Q: What does HSE06 give for FeHf$_2$N (space group R3m, #160)?
A: The net moment is 0.36 μB per atom.

Task: estimate the r²SCAN+SOC result for ZnAuCa (space group Pnma, #62) (remark: doubtful: it includes the strain energy of another functional's geometry).
Answer: energy of formation -0.68 eV per atom

Q: What does EV93 give for B20 MnSi (space group P2$_1$3, #198)?
A: The calculated band gap is 0.00 eV.
When MnSi (P213) is measured, the band gap is 0 eV (a metal, no gap).

Task: estimate the MS2 result for InGa3N4 (space group R3m).
Answer: calculated band gap 0.56 eV
In the lab, InGa3N4 (alloy, P63mc) shows a band gap of 2.55 eV (film, 105 nm, 295 K, optical transmission).

Task: estimate the SCAN result for BaC4O4 (space group I41/amd).
Answer: calculated band gap 4.47 eV

Q: What does rVV10 give for C5H9NO3S (space group P1) (at 4.5 GPa) (remark: without LO-TO splitting)?
A: The top optical phonon is 3309 cm⁻¹.
As measured, C5H9NO3S (P1) at ambient pressure has a highest zone-centre phonon of 3390 cm⁻¹ (FTIR).

Q: What does HSE06+D3 give for C$_4$H$_{20}$Cl$_6$Ir$_2$O$_6$ (space group P$\bar{1}$, #2) (uniaxially strained by +1.5% along [100])?
A: The calculated smallest direct gap is 3.789 eV, the energy relative to the unstrained cell is 0.134 meV/atom and the uniaxial stress, positive in tension is 0.289 GPa.

Task: estimate the WC result for hexagonal BaF$_2$ (at p = 16 GPa).
Answer: onset of strong absorption (10 per μm) 7.333 eV, reflectance at 589 nm 7.825 %, refractive index at 589 nm 1.777, extinction coefficient at 589 nm 0.000, refractive index at 193 nm 2.036 and extinction coefficient at 193 nm 0.001
Experimentally, BaF2 (Fm-3m) at ambient pressure has a refractive index of 1.46 (at 588 nm).

Q: What does r2SCAN give for NpCo2Ge2 (space group I4/mmm) (remark: doubtful: the cell isn't fully relaxed)?
A: The volume is 15.8 Å³ per atom.

Q: What does WC give for ZnAu$_2$Mg$_3$ (space group Cmmm, #65)?
A: The density of states within about 0.2 eV of the Fermi level is 0.261 states/eV per atom.

Q: What does SevenNet-0 (machine-learned potential) give for Cu$_3$Ni$_4$LuO$_{12}$ (space group Im$\bar{3}$, #204)?
A: The longitudinal speed of sound in a polycrystal is 5.017 km/s, the transverse speed of sound in a polycrystal is 2.261 km/s and the elastic Debye temperature is 356.2 K.

Task: estimate the rVV10 result for C$_2$H$_5$O$_3$Re (space group P2$_1$/c, #14) (at p = 4.5 GPa).
Answer: calculated smallest direct gap 3.259 eV